How well do first-principles methods describe C5H13O3P (P21/c)?

Volume
- calculated, r²SCAN+D3(BJ): 8.74 Å³/atom
- calculated, SevenNet-0+D3(BJ) (machine-learned potential): 9.04 Å³/atom
- calculated, HSE06+D3: 8.851 Å³/atom
- calculated, rVV10: 8.833 Å³/atom
- lab: 8.98 Å³/atom (100 K, diffraction)